Computed values

OsSc2 [Fd-3m], (311) face
functional: DFT-r2SCAN
γ_surf: 1.6 J/m²

Ac3CsSbAsTe2 [P2/m], (001) face
functional: r²SCAN+rVV10
ionization potential (IP): 1.8 eV

Ca3PN [Pnma]
functional: DFT-r2SCAN
average volume per atom: 21 Å³ per atom
measured: Ca3PN (Pm-3m): volume = 21.16 Å³/atom (diffraction)

Am2Sr2O5 [Cmcm]
functional: DFT-r2SCAN
average volume per atom: 17 Å³ per atom

Al5Pd2 [I4/mmm]
functional: DFT-PBEsol
crystal density: 5.44 g cm⁻³
signed distance to the hull of all other phases (positive above): 88 meV per atom
electronic DOS g(E_F): 0.33 per eV per atom

Nb8Sn3SrO24 [C2]
functional: DFT-HSE06
computed band-gap energy (incl. SOC): 2.80 eV

LaI2Cl [Cmcm]
functional: r²SCAN+rVV10
average volume per atom: 36 Å³ per atom

Bi12SiO20 [I23]
functional: DFT-HSE06
computed smallest direct band-gap energy E_g,dir: 3.92 eV
computed band-gap energy (incl. SOC): 3.24 eV
measured: band gap = 3.25 eV (298 K)

Y2CaSe4 [I-42d]
functional: r²SCAN+rVV10
crystal density: 5.34 g cm⁻³
signed distance to the hull of all other phases (positive above): 34 meV per atom
atomisation energy per atom: 5.30 eV per atom
measured: Y2CaSe4 (Yb3Se4 type): density = 4.47 g/cm³ (X-ray)

Ta3Ti6BaC6O6 [C2/m]
functional: DFT-r2SCAN
modulus of rigidity (G): 84 GPa
Young's modulus: 214 GPa

RhBiS [P21/c]
functional: DFT-r2SCAN
net magnetization: 0.0 Bohr magnetons per atom

CoNdNaSi [P4/nmm]
functional: r²SCAN+rVV10
crystal density: 4.35 g cm⁻³
signed distance to the hull of all other phases (positive above): 34 meV per atom
electronic DOS g(E_F): 0.33 per eV per atom